Lattice constant c: theory against experiment

YCuPb (P63mc). Experiment gives 7.333 Å (X-ray powder diffraction). Calculations give 7.404 Å with r²SCAN.

Na2ZnGe2Se6 (I4/mcm). In the lab it is 18.734 Å (293 K, diffraction). Calculations give 18.62 Å with PBEsol, 18.38 Å with LDA and 18.87 Å with r²SCAN.

TlAlF4 (P4/mmm). Measurements give 6.414 Å (diffraction) and 6.366 Å (diffraction). Calculations give 6.439 Å with HSE06, 6.32 Å with PBEsol and 6.315 Å with r²SCAN.

Cr3NAs (I4/mcm). In the lab it is 8.066 Å (tetragonal antiperovskite). Calculations give 8.107 Å with r²SCAN.

MnHgC4N4S4 (I-4). Measurements give 4.27 Å (X-ray diffraction) and 4.254 Å (X-ray diffraction). Calculations give 4.426 Å with r²SCAN.

InGaO3 (P63/mmc). Measurements give 12.039 Å (database record of J. Inorg. Nucl. Chem. 30). Calculations give 12.22 Å with PBE.

NpOS (P4/nmm). Measurements give 6.654 Å (PbFCl type), 6.64 Å (PbFCl type) and 6.623 Å (PbFCl type). Calculations give 6.599 Å with PBEsol.

nickeline (NiAs). Measurements give 5.035 Å (NiAs type), 5.02 Å (NiAs type) and 5.028 Å (NiAs type). Calculations give 4.946 Å with PBEsol, 5.047 Å with PBE and 5.009 Å with r²SCAN.